orthorhombic RbSc2Cl7 (rubidium scandium chloride) in Cmmm, no. 65 by DFT (PBEsol) (remark: without LO-TO splitting) -> highest-frequency Γ mode without LO–TO splitting 298 cm^-1
monoclinic AgBSe2 in Cc, no. 9, under 4 GPa pressure by r2SCAN meta-GGA (remark: doubtful: this method may have relaxed the cell to another structure than the given one; without LO-TO splitting) -> highest-frequency Γ mode without LO–TO splitting 823 cm^-1
rhombohedral Y-Zn-Fe compound Y2ZnFe3 in R-3m, no. 166 by DFT (PBEsol) (remark: without LO-TO splitting) -> highest-frequency Γ mode without LO–TO splitting 241 cm^-1
B20 CoSi in P213, +3% uniaxial strain along [111] by MACE-MPA-0 (machine-learned potential) (remark: without LO-TO splitting) -> highest-frequency Γ mode without LO–TO splitting 407 cm^-1; vs experimental value: unstrained CoSi (P213): highest zone-centre phonon = 420 cm⁻¹ (single crystal, infrared reflectivity)
chalcopyrite MgSiAs2, (110) biaxial strain, ε = -1% by r2SCAN meta-GGA (remark: without LO-TO splitting) -> highest-frequency Γ mode without LO–TO splitting 400 cm^-1
rhombohedral Ba2Rh2Si (barium rhodium silicide) in R-3m, no. 166 by DFT (PBEsol) (remark: without LO-TO splitting) -> highest-frequency Γ mode without LO–TO splitting 324 cm^-1
In4AlPAs4 in Imm2, at 4.5 GPa by CHGNet 0.3.0 (machine-learned potential) (remark: without LO-TO splitting) -> highest-frequency Γ mode without LO–TO splitting 300 cm^-1
rhombohedral W-Mo compound WMo4 in R-3m, no. 166 by r2SCAN meta-GGA (remark: without LO-TO splitting) -> highest-frequency Γ mode without LO–TO splitting 247 cm^-1
rhombohedral Hg2Zn5S4Se3 in R3m, no. 160 by PET-OMAD-S (machine-learned potential) (remark: without LO-TO splitting) -> highest-frequency Γ mode without LO–TO splitting 323 cm^-1
monoclinic RuSbAs in P2_1/c, no. 14 by PET-OMAD-S (machine-learned potential) (remark: without LO-TO splitting) -> highest-frequency Γ mode without LO–TO splitting 278 cm^-1
InAl4N5 in Imm2, -2% biaxial strain in the (001) plane by DFT (PBEsol) (remark: without LO-TO splitting) -> highest-frequency Γ mode without LO–TO splitting 791 cm^-1
TaNi6Cd in P4/mmm by HSE06 hybrid DFT (remark: without LO-TO splitting) -> highest-frequency Γ mode without LO–TO splitting 258 cm^-1
rhombohedral Ta-Nb-Mo compound TaNbMo3 in R3m, no. 160 by DFT (PBEsol) (remark: without LO-TO splitting) -> highest-frequency Γ mode without LO–TO splitting 244 cm^-1
Ba2IrZnN in P4/mmm by HISS (remark: without LO-TO splitting) -> highest-frequency Γ mode without LO–TO splitting 803 cm^-1
tetragonal LaCuN (lanthanum copper nitride) in P4/nmm, no. 129 by DFT (PBEsol) (remark: without LO-TO splitting) -> highest-frequency Γ mode without LO–TO splitting 453 cm^-1
tetragonal CaNiZnSi2 (calcium nickel zinc silicide) in I-4m2, no. 119 by HSE12s (remark: without LO-TO splitting) -> highest-frequency Γ mode without LO–TO splitting 416 cm^-1
TiNbTaN3 in Cm by DFT (PBEsol) (remark: without LO-TO splitting) -> highest-frequency Γ mode without LO–TO splitting 628 cm^-1
monoclinic Li3H3As2 in Pm, no. 6 by r²SCAN+D4 (remark: without LO-TO splitting) -> highest-frequency Γ mode without LO–TO splitting 2142 cm^-1
monoclinic MgCd2PbSSe3 in Pm, no. 6 by DFT-LDA (remark: without LO-TO splitting) -> highest-frequency Γ mode without LO–TO splitting 372 cm^-1
orthorhombic Rh-Cd-Zn compound Rh2CdZn3 in Cmmm, no. 65 by DFT (PBEsol) (remark: without LO-TO splitting) -> highest-frequency Γ mode without LO–TO splitting 220 cm^-1
AgPSnS4 in Imma by DFT (PBEsol) (remark: without LO-TO splitting) -> highest-frequency Γ mode without LO–TO splitting 364 cm^-1
trigonal SnSeTe in P-3m1, no. 164 by DFT-LDA (remark: without LO-TO splitting) -> highest-frequency Γ mode without LO–TO splitting 185 cm^-1
tetragonal MgB2SiN4 in I-42m, no. 121 by r²SCAN+D3(BJ)-ATM (remark: without LO-TO splitting) -> highest-frequency Γ mode without LO–TO splitting 968 cm^-1
rhombohedral Cd5ZnSSe5 in R3, no. 146, (0001) biaxial strain, ε = +0.5% by HSE06 hybrid DFT (remark: without LO-TO splitting) -> highest-frequency Γ mode without LO–TO splitting 266 cm^-1